DFT results

| crystal | space group | system | functional | E_vac − E_CBM [eV] | measured |
|---|---|---|---|---|---|
| Li2PdO2(010) surface | Immm | 5.7 Å film | HSE06@PBE | 2.65 | - |
| HfTiO4(001) surface | P2/c | 10.1 Å film | DFT-PBEsol | 3.87 | - |
| orthorhombic LiInSe2(010) surface | - | 4.2 Å film | HSE06@PBE | 3.61 | - |
| chalcopyrite CdSnAs2 | I-42d | (110) surface, 6.5 Å film | DFT-PBE | 4.66 | CdSnAs2 (I-42d): electron affinity 4.9 eV |
| theta-Al2O3(100) surface | - | 17.2 Å film | HSE06@PBE | 2.01 | Al2O3 (phase not stated): electron affinity 1.92 eV |
| orthorhombic GeS | Pnma | sheet, 2 layers | DFT-PBE | 3.42 | GeS (Pnma): electron affinity 4.11 eV (photoemission ionisation energy minus band gap) |
| hexagonal-diamond Ge | P63/mmc | (10-11) surface, 7.7 Å film, hydrogen-capped | DFT-HSE06 | 3.21 | - |
| In4GaAs2Bi3(100) surface | I-4m2 | 9.2 Å film | DFT-r2SCAN | 4.03 | - |